First-principles data

At the PBEsol on HSE06 bands with spin–orbit coupling level, ZnHfN2 (P3m1) shows an isotropic average of the electron mobility at T = 300 K of 27.11 cm² V⁻¹ s⁻¹, a μ_e,ab (300 K) of 33.43 cm² V⁻¹ s⁻¹, an electron mobility parallel to c at 300 K of 14.45 cm² V⁻¹ s⁻¹, an isotropically averaged hole mobility (T = 300 K) of 126.0 cm² V⁻¹ s⁻¹, a μ_h (⊥ c, 300 K) of 158.4 cm² V⁻¹ s⁻¹ and a mobility of holes in the c direction at 300 K of 61.29 cm² V⁻¹ s⁻¹.

At the vdW-DF3-opt2 level, Na2ZrF6 (P-31m) shows a calculated energy band gap of 7.0 eV.

According to r2SCAN+D3(BJ), Sn2GeSi (Pmm2) (+0.75% biaxial strain in the (001) plane) has a calculated energy band gap of 0.0 eV.

According to DFT-r2SCAN, HfSe2 (I-42d) (remark: without LO-TO splitting) has a highest optical phonon frequency at Γ of 241 cm-1.

According to rSCAN, BaSrCa2Sb2O (I4mm) has an average electron effective mass of 0.20 m_0.

According to CHGNet 0.3.0 (machine-learned potential), V2Ni2PtPd (Pmm2) (-1% biaxial strain in the (100) plane) has an atomic volume of 13 Å^3/atom.

According to DFT-r2SCAN, CsAuF6 (R-3) (remark: without LO-TO splitting) has a highest optical phonon frequency at Γ of 623 cm-1. Experiment gives it a highest zone-centre phonon of 640 cm⁻¹ (powder, infrared absorption).

At the PET-OMat-S (machine-learned potential) level, V4GaSiN2 (P-6m2) shows an atomic volume of 12 Å^3/atom.